DFT results

HSE predicts that monoclinic Ba3HfP3 (P2_1/c) has a calculated energy gap of 0.1 eV.
HSE gives triclinic RbAg2ReBr8 (P-1) a calculated energy gap of 0.4 eV.
Experimentally, TlBiSeS (trigonal layered, hexagonal setting, S/Se disordered, R-3m) has a band gap of 0.03 eV (2 K, infrared magneto-transmission). HSE predicts that TlBiSeS (R3m) has a calculated energy gap of 0.7 eV.
HSE gives rhombohedral MgCr4S8 (R-3m) a calculated energy gap of 0.0 eV.
HSE predicts that tetragonal NaCaYCdF8 (I-4m2) has a calculated energy gap of 7.5 eV.
GW (G0W0@r²SCAN) gives trigonal Nd2TeS2 (P-3m1) (remark: 4f levels left out) a calculated energy gap of 2.9 eV.
r²SCAN gives CrRh4Zn3 (Pmmm) a calculated energy gap of 0.0 eV.
As measured, ZnF2 (P42/mnm) has a band gap of 7.0 eV. HSE gives ZnF2 (Pbcn) a calculated energy gap of 6.3 eV.
r²SCAN+rVV10 predicts that TbBi (Fm-3m) (remark: 4f levels left out) has a calculated energy gap of 0.0 eV.
HSE gives tetragonal SrRh4In2Ge4 (I-42m) a calculated energy gap of 0.0 eV.
HSE predicts that Sr3V2O6 (P-1) has a calculated energy gap of 2.5 eV.
r²SCAN+rVV10 gives orthorhombic CH7F5N4Zr (Pnma) a calculated energy gap of 5.0 eV.